First-principles data

With DFT-LDA, we obtain for a freestanding sheet of zirconium tin selenide ZrSnSe<sub>4</sub> a lattice constant a of 3.680 Å, a lattice constant b of 6.636 Å, a mean distance to the nearest neighbour of 2.663 Å and a height between the outermost atoms of 3.177 Å. Calculations on the indium scandium aluminum nitride In<sub>4</sub>ScAlN<sub>6</sub> [P3m1] (at p = 15 GPa) with PET-OMat-S (machine-learned potential) (remark: without LO-TO splitting) yield a highest zone-center phonon frequency of 796 cm-1. With GGA-PBEsol, we obtain for the Mn-Fe-Ni compound MnFeNi<sub>2</sub> [Pmmm] (applied [010]–[001] shear of +3.6%) (remark: not the ground state) a density of states within about 0.2 eV of the Fermi level of 1.252 states/eV per atom, a mean Fermi velocity of 2.230 10⁵ m/s, a spin polarisation near the Fermi level of 38.36 %, a largest spin moment on one atom of 2.277 μB, an energy relative to the unstrained cell of 6.406 meV/atom and a shear stress of 5.356 GPa. With GGA-PBE, we obtain for In4AlN5 [R-3m] a volume of 12.1 Å³/atom. With MACE-MPA-0+D3(BJ) (machine-learned potential), we obtain for Ga<sub>6</sub>P<sub>3</sub>As<sub>2</sub>Sb [Cm] ((010) in-plane biaxial strain of +2%) a volume of 22.9 Å³/atom. Calculations on the indium gallium antimonide InGa<sub>2</sub>Sb<sub>3</sub> [P6<sub>3</sub>mc] with GGA-PBE yield an elastic constant C44 of 19.60 GPa, a Poisson's ratio (Hill average) of 0.263, a Vickers hardness (empirical estimate) of 3.487 GPa, a longitudinal speed of sound in a polycrystal of 3.671 km/s, a transverse speed of sound in a polycrystal of 2.082 km/s and an elastic Debye temperature of 216.7 K. With PET-OMat-S+D3(BJ) (machine-learned potential), we obtain for Ga<sub>2</sub>PAs [R3m] (with the lattice vectors of In<sub>2</sub>PAs) a lowest optical phonon at the zone centre (negative if imaginary) of 73.82 cm⁻¹. With GGA-PBE, we obtain for alpha-gallium oxide [R-3c] a volume of 10.0 Å³/atom. In experiments on Ga2O3 (C2/m), the volume is 10.44 Å³/atom (273 K, diffraction).